Simulation summary

At the HSE level, Pb5SSe2Te2 (R3m) (+2.4% biaxial strain in the (0001) plane) shows a calculated band gap E_g of 0.68 eV.
According to PBE+D3(BJ), MgCa (R-3m) (atomic ordering with C2/m symmetry) has a calculated band gap E_g of 0.00 eV.
At the GGA-PBE level, WNbO4 (Cmmm) (at p = 2 GPa) shows a calculated band gap E_g of 0.00 eV.
At the HSE06@PBE level, ordered ZnS0.5Te0.5 (R3m) (biaxial ε_∥ = +1.6%, (0001) plane) shows a calculated band gap E_g of 1.16 eV. Measurements on unstrained ZnS0.5Te0.5 (alloy) find a band gap of 2.36 eV.
According to revTPSS, MoCrN2 (P-3m1) (biaxial ε_∥ = +2%, (0001) plane) has a calculated band gap E_g of 0.00 eV.
According to HSE03, GaAl2P2Sb (P3m1) has a calculated band gap E_g of 0.60 eV.
At the HSE level, Cs2HfPCl (P-6m2) (remark: doubtful: the gap is so narrow that the bands may be crossed or inverted) shows a calculated band gap E_g of 0.11 eV.
According to GW (G₀W₀@PBE), lead metastannate (PbSnO3) (Amm2) has a calculated band gap E_g of 2.39 eV. When PbSnO3 (Fd-3m) is measured, the band gap is 2.8 eV (powder, UV-vis diffuse reflectance).
At the WC level, cubic K2SnCl6 (Fm-3m) shows a calculated band gap E_g of 2.34 eV.
According to PBE+D3, Hg2Cd2S3Se (Pmm2) (remark: doubtful: the gap is so narrow that the bands may be crossed or inverted) has a calculated band gap E_g of 0.14 eV.
According to GGA-PBE, SnInO3Br (Pmmm) (biaxial ε_∥ = +2.4%, (001) plane) has a calculated band gap E_g of 0.00 eV.
At the GGA-PBEsol level, a 2D form of Bi2Te2Se shows a calculated band gap E_g of 0.82 eV.